At the HSE12 level, SnSi2 (I-4m2) shows a calculated minimum direct band gap of 1.058 eV.

According to DD-r2SCANH, PH4Br (P4/nmm) has a calculated minimum direct band gap of 6.665 eV.

At the HISS level, ordered Sn0.25Si0.75O2 (P-4) shows a calculated minimum direct band gap of 6.941 eV.

At the HSE level, CdB2O4 (Cccm) (ε = +1.6% along [100], all other strain components zero) shows a calculated minimum direct band gap of 4.896 eV.

At the DFT-LDA level, Ba2AuN (R3m) shows a calculated minimum direct band gap of 0.956 eV.

At the HSE level, VRuP (F-43m) shows a calculated minimum direct band gap of 1.995 eV.

At the DSH level, Ba3B2Sn3O12 (P-62m) shows a calculated minimum direct band gap of 6.051 eV.

At the HSE level, ordered Mg0.25Zn0.75S0.75Se0.25 (P3m1) (same cell size and shape as CdZn3S3Se) shows a calculated minimum direct band gap of 2.681 eV.

According to mTASK, Sn3SeS5 (P3m1) (-0.75% (0001) biaxial strain) has a calculated minimum direct band gap of 2.236 eV.

At the DD-RSH-CAM level, ordered ZnGe0.5Si0.5N2 (I-42m) shows a calculated minimum direct band gap of 3.809 eV.

According to rSCAN, TiSe2 (Pbcn) has a calculated minimum direct band gap of 0.255 eV. Measurements on TiSe2 (P-3c1) find a band gap of 0.11 eV (film, 2 layers, 10 K, ARPES).

According to HSE, Cs2SeI4 (I4/mmm) has a calculated minimum direct band gap of 2.655 eV, a Hill shear modulus of 3.62 GPa, a polycrystalline Young's modulus (Hill) of 9.11 GPa, an elastic stiffness c11 of 10.44 GPa, an elastic stiffness c12 of 3.28 GPa and an elastic stiffness c13 of 4.43 GPa.